Computed values

Ag2Se (space group Cmcm) by DFT-r2SCAN → formation enthalpy -0.11 eV/atom [experiment: Ag2Se (P212121): formation enthalpy = -42.72 kJ/mol (powder, 298.15 K, EMF of solid-state galvanic cells)]
Ni7ZnSb2As2 (space group I4/mmm) by DFT-r2SCAN → magnitude of e²qQ/h at the Sb site 52.4 MHz, highest Sb NQR frequency 15.7 MHz, As-site Vzz -8.61 ×10²¹ V/m², asymmetry parameter of the electric field gradient at As 0.00, magnitude of e²qQ/h at the As site 64.7 MHz, highest As NQR frequency 32.4 MHz
TlPuCl5 (space group C2/c, No. 15) by r2SCAN+U → Bader partial charge averaged over Tl sites 0.82 e, Bader partial charge averaged over Pu sites 2.29 e, Bader partial charge averaged over Cl sites -0.62 e
Rb2PmSmTe4 (space group P2/m, No. 10) by DFT-HSE06 (remark: 4f levels left out) → calculated minimum vertical gap between the valence and conduction bands 1.90 eV, calculated band gap in the presence of spin-orbit coupling 1.61 eV, calculated lowest direct bandgap including spin-orbit interaction 1.61 eV